Calculated properties

formula; space group; case; method; remark; result; measured
orthorhombic SiS2; -; -; r2SCAN+D4; without LO-TO splitting; highest-frequency Γ mode without LO–TO splitting 626 1/cm; highest zone-centre phonon 630 cm⁻¹ (bulk chain structure of edge-sharing tetrahedra, Raman)
CuPt-ordered In0.5Ga0.5Sb; R3m; -; LDA; doubtful: it includes the strain energy of another functional's geometry; ΔHf -0.08 eV per atom; -
rhombohedral CdZnC2S6; R-3; -; PET-OMat-S (machine-learned potential); -; "elastic constant C44 10.75 GPa; Poisson's ratio (Voigt–Reuss–Hill average) 0.361; vL (polycrystal) 4.579 km s⁻¹; transverse sound velocity vt of the polycrystalline aggregate 2.134 km s⁻¹; elastic Debye temperature θD 267.0 K"; -
Mn2P2O7; P21/c; -0.8% biaxial strain in the (001) plane; MACE-MPA-0 (machine-learned potential); not the ground state; mean atomic volume 11.9 Å3/atom; unstrained Mn2P2O7 (C2/m): volume 11.45 Å³/atom (diffraction)
spinel CdAl2O4; Fd-3m; -; PBEsol; doubtful; directional harmonic mean hole mass ⟨1/mh*⟩⁻¹ 0.714 m_e; -
tetragonal Fe6Co6PtNi; P4mm; -; PET-OMat-S (machine-learned potential); -; ΔHf -0.04 eV per atom; -
orthorhombic Rb2Ni3S4; Fmmm; -; PBEsol; doubtful; directional harmonic mean hole mass ⟨1/mh*⟩⁻¹ 2.006 m_e; -
orthorhombic NiIr; Imma; -; MACE-MPA-0 (machine-learned potential); -; bulk modulus K 283 GPa; -
hexagonal CeYCo6B4; P6/mmm; -; r²SCAN; -; mean atomic volume 10.8 Å3/atom; -
orthorhombic K2AgTaS4; Fddd; -; revPBE; -; ΔHf -1.13 eV per atom; -
Bi2Se3; -; nanosheet; PBEsol+D3; -; ionization energy 6.00 eV; -
orthorhombic Ba2SnTiSe6; Pmm2; -; LDA; -; electronic DOS in a window of about ±0.2 eV centered on the Fermi energy 0.304 states/eV per atom; -
trigonal ordered Cd0.5Hg0.5Te; P3m1; +1% axial strain along [11-20] at fixed cross-section; PBE; -; frequency of the lowest Γ-point optical mode (negative values denote imaginary frequencies) 20.87 1/cm; -
cubic GaP; F-43m; constrained to the InP lattice; PBE; without LO-TO splitting; highest-frequency Γ mode without LO–TO splitting 250 1/cm; unstrained GaP (zinc blende, F-43m): highest zone-centre phonon 367.3 cm⁻¹ (300 K, Raman scattering)
TiCu; P-6m2; at 10 GPa; PBE; -; "electronic DOS in a window of about ±0.2 eV centered on the Fermi energy 0.943 states/eV per atom; average Fermi velocity 3.197 10⁵ m/s"; -
Sn3ZnO4; -; sheet, +3% biaxial strain in its plane; PBE; -; directional harmonic mean hole mass ⟨1/mh*⟩⁻¹ 3.090 m_e; -